Computed values

Compound & Symmetry & Case & Theory & Remark & Result & experimental value \\
\hline
PbFCl-type BiOBr & - & neutral bromine-site vacancy, simulation box of 24 atoms & HSEsol & - & calculated largest spacing between adjacent energy levels near the Fermi level 2.660 eV; calculated ε(lowest unoccupied) − ε(highest occupied) 0.000 eV & undoped BiOBr (matlockite, P4/nmm): band gap 2.64 eV (indirect) \\
InAlO3 & R32 & - & PBE0 & - & calculated largest spacing between adjacent energy levels near the Fermi level 4.966 eV; calculated ε(lowest unoccupied) − ε(highest occupied) 4.966 eV & - \\
H4CoO2Cl2 & C2/m & Ni substituting for Co, 1 in 4 & DFT-PBEsol & doubtful & calculated largest spacing between adjacent energy levels near the Fermi level 0.299 eV & - \\
Mo₄S₂Se₃Te₃ & P3m1 & - & DFT-HSE06 & - & calculated largest spacing between adjacent energy levels near the Fermi level 0.229 eV; calculated ε(lowest unoccupied) − ε(highest occupied) 0.229 eV & - \\
Sc₃InN₄ & I4/mmm & neutral antisite scandium on the indium sublattice, simulation box of 32 atoms & DFT-PBEsol & - & calculated largest spacing between adjacent energy levels near the Fermi level 0.407 eV; calculated ε(lowest unoccupied) − ε(highest occupied) 0.407 eV & - \\
SiGe & Pmma & In substituting for Si, 1 in 16 & DFT-r2SCAN & - & calculated largest spacing between adjacent energy levels near the Fermi level 0.369 eV; calculated ε(lowest unoccupied) − ε(highest occupied) 0.000 eV & Si0.5Ge0.5 (alloy, amorphous): optical gap 1.45 eV (film, hydrogenated a-Si,Ge:H, about 50 at.% Ge, glow discharge, Tauc plot) \\
SnGeSi₄N₈ & Pm & - & DFT-HSE06 & - & calculated largest spacing between adjacent energy levels near the Fermi level 4.103 eV; calculated ε(lowest unoccupied) − ε(highest occupied) 4.103 eV & - \\
6H-SiC & P6₃mc & neutral antisite silicon on the carbon sublattice (site 2 of 3), simulation box of 48 atoms & PW91 & - & calculated largest spacing between adjacent energy levels near the Fermi level 0.390 eV; calculated ε(lowest unoccupied) − ε(highest occupied) 0.390 eV & undoped SiC (6H, P63mc): band gap 3.02 eV \\
HgZn₇S₆Se₂ & Cm & neutral antisite zinc on the sulfur sublattice (site 5 of 6), simulation box of 32 atoms & PBE0+D4 & - & calculated largest spacing between adjacent energy levels near the Fermi level 1.388 eV; calculated ε(lowest unoccupied) − ε(highest occupied) 0.648 eV & - \\
HfZrO₄ & P4̄m2 & hafnium-site yttrium, x_Y = 12.5% & DFT-PBEsol & - & calculated largest spacing between adjacent energy levels near the Fermi level 4.218 eV; calculated ε(lowest unoccupied) − ε(highest occupied) 0.000 eV & - \\
LiAlW2O8 & P2 & - & HSE06@PBE & - & calculated largest spacing between adjacent energy levels near the Fermi level 4.831 eV; calculated ε(lowest unoccupied) − ε(highest occupied) 4.831 eV & - \\
HfSnSe₄ & P3̄m1 & selenium-site chlorine (next to 3 Hf), 1-in-16 replacement & DFT-HSE06 & - & calculated largest spacing between adjacent energy levels near the Fermi level 0.939 eV; calculated ε(lowest unoccupied) − ε(highest occupied) 0.000 eV & - \\
spinel MgRh₂O₄ & - & - & DFT-PBEsol & - & calculated largest spacing between adjacent energy levels near the Fermi level 0.979 eV; calculated ε(lowest unoccupied) − ε(highest occupied) 0.979 eV & - \\
perovskite BaZrS₃ & Pnma & sulfur-site chlorine (4-fold site), x_Cl = 8.33% & DFT-PBE & - & calculated largest spacing between adjacent energy levels near the Fermi level 1.131 eV; calculated ε(lowest unoccupied) − ε(highest occupied) 0.000 eV & undoped BaZrS3 (perovskite, Pnma): band gap 1.73 eV (direct, UV-Vis and photoluminescence) \\
In₂Si₂O₇ & C2/m & - & HSE06@PBE & - & calculated largest spacing between adjacent energy levels near the Fermi level 4.442 eV; calculated ε(lowest unoccupied) − ε(highest occupied) 4.442 eV & - \\
α-GeTe & R3m & - & DFT-PBEsol & - & calculated largest spacing between adjacent energy levels near the Fermi level 0.537 eV; calculated ε(lowest unoccupied) − ε(highest occupied) 0.537 eV & optical gap 0.8 eV (crystalline, approximate absorption edge, probably Burstein-shifted above the true gap) \\
Mg₄TeSe₃ & R3m & neutral selenium-site vacancy (site 1 of 3), (0001) biaxial strain ε = -3% (indexed on the ordered crystal's axes), 32 atoms per cell & DFT-HSE06 & - & calculated largest spacing between adjacent energy levels near the Fermi level 1.873 eV; calculated ε(lowest unoccupied) − ε(highest occupied) 1.873 eV & - \\
rutile-type SiO₂ & - & neutral hydrogen interstitial, simulation box of 48 atoms & DFT-PBEsol & - & calculated largest spacing between adjacent energy levels near the Fermi level 5.009 eV; calculated ε(lowest unoccupied) − ε(highest occupied) 0.000 eV & undoped SiO2 (P42/mnm): optical gap 8.75 eV (single crystal, 290 K, optical absorption threshold) \\
YInN2 & R-3m & - & DFT-PBEsol & - & calculated largest spacing between adjacent energy levels near the Fermi level 1.652 eV; calculated ε(lowest unoccupied) − ε(highest occupied) 1.652 eV & - \\
InAlN₂ & P3m1 & - & DFT-HSE06 & - & calculated largest spacing between adjacent energy levels near the Fermi level 1.672 eV; calculated ε(lowest unoccupied) − ε(highest occupied) 1.672 eV & Al0.5In0.5N (alloy, wurtzite, P63mc): optical gap 2.56 eV (film, sputtered on sapphire, degenerate n-type 10^20-10^21 cm-3, Burstein-Moss shifted) \\
GeSb2S4 & R3m & neutral S vacancy (site 1 of 4), 28-atom cell & B3LYP & - & calculated largest spacing between adjacent energy levels near the Fermi level 0.822 eV; calculated ε(lowest unoccupied) − ε(highest occupied) 0.822 eV & - \\
HfZrGeTiO₈ & I4̄ & hafnium-site niobium, 1-in-4 replacement & HSEsol & - & calculated largest spacing between adjacent energy levels near the Fermi level 2.883 eV; calculated ε(lowest unoccupied) − ε(highest occupied) 1.890 eV; net μ_spin per cell 1 Bohr magnetons; largest local magnetic moment (spin contribution) 0.552 Bohr magnetons & - \\
GaB₂Al₃N₆ & P31m & - & revPBE+D3 & - & calculated largest spacing between adjacent energy levels near the Fermi level 3.940 eV; calculated ε(lowest unoccupied) − ε(highest occupied) 3.940 eV & - \\
Sr6GaN5 & P63/mcm & - & DFT-r2SCAN & - & calculated largest spacing between adjacent energy levels near the Fermi level 0.708 eV; calculated ε(lowest unoccupied) − ε(highest occupied) 0.522 eV & - \\
La₂O₃ & P3̄m1 & neutral oxygen-site vacancy (6-fold site), biaxially strained by -1% in the (0001) plane, cell of 30 atoms & DFT-HSE06 & - & calculated largest spacing between adjacent energy levels near the Fermi level 3.751 eV; calculated ε(lowest unoccupied) − ε(highest occupied) 1.317 eV & undoped La2O3 (P-3m1): band gap 5.4 eV \\
Cd₄TeS₃ & P4̄3m & - & DFT-r2SCAN & - & calculated largest spacing between adjacent energy levels near the Fermi level 1.121 eV; calculated ε(lowest unoccupied) − ε(highest occupied) 1.121 eV & - \\
Hf3ZrO8 & I-42m & neutral Zr interstitial, 24-atom cell & BLYP & - & calculated largest spacing between adjacent energy levels near the Fermi level 2.417 eV; calculated ε(lowest unoccupied) − ε(highest occupied) 0.544 eV & - \\
Zn₂SnGeN₄ & Pc & neutral nitrogen-site vacancy (site 1 of 4), simulation box of 32 atoms & DFT-r2SCAN & - & calculated largest spacing between adjacent energy levels near the Fermi level 1.578 eV; calculated ε(lowest unoccupied) − ε(highest occupied) 0.000 eV & - \\
orthorhombic SiS₂ & Ibam & - & HSE06@PBE & - & calculated largest spacing between adjacent energy levels near the Fermi level 3.853 eV; calculated ε(lowest unoccupied) − ε(highest occupied) 3.853 eV & - \\
rutile-type MgF₂ & - & neutral hydrogen interstitial, simulation box of 24 atoms & HSEsol & doubtful & calculated largest spacing between adjacent energy levels near the Fermi level 3.982 eV & undoped MgF2 (P42/mnm): band gap 12.2 eV \\
HgZnTe₂ & P4̄m2 & - & PBE+D3 & - & calculated largest spacing between adjacent energy levels near the Fermi level 0.369 eV; calculated ε(lowest unoccupied) − ε(highest occupied) 0.369 eV & - \\
GeSiO₄ & Cmmm & neutral silicon-site vacancy, simulation box of 24 atoms & DFT-PBEsol & doubtful: the moment doesn't fit the electron count, so bands are partly filled on this k-mesh & calculated largest spacing between adjacent energy levels near the Fermi level 2.470 eV; calculated ε(lowest unoccupied) − ε(highest occupied) 0.000 eV & - \\